Q: What does DFT (PBEsol) give for the GeSiO4 (110) surface in C222_1 (d_slab = 15.2 Å)?
A: The calculated band gap is 4.07 eV.

In experiments on bulk Cu2Sb (P4/nmm), the band gap is 0 eV (a metal, no gap).
Q: What does DFT (PBE) give for a (001) slab of cuprostibite (dicopper antimonide) (d_slab = 18.4 Å)?
A: The calculated band gap is 0.00 eV.

When CdS (F-43m) is measured, the band gap is 2.4 eV (sphalerite).
Q: What does HSE06@PBE give for cubic cadmium(II) sulfide in F-43m?
A: The calculated band gap is 2.03 eV.

Task: estimate the optB88-vdW result for the NbVO4 (100) surface in Imm2 (d_slab = 8.0 Å).
Answer: calculated band gap 0.00 eV

In experiments on GeO2 (rutile, P42/mnm), the band gap is 4.6 eV.
Task: estimate the DFT (PBE) result for cristobalite-type germanium oxide in P4_12_12.
Answer: calculated band gap 3.46 eV

Task: estimate the HSE06@PBE result for the double perovskite ReBa2LiO6 (110) surface (d_slab = 11.4 Å).
Answer: calculated band gap 3.34 eV

Q: What does r2SCAN meta-GGA give for AlGa4N3P2 in R3m?
A: The calculated band gap is 0.00 eV.

Task: estimate the DFT-LDA result for the SnHfO4 (010) surface in Cmmm (d_slab = 10.2 Å).
Answer: calculated band gap 1.11 eV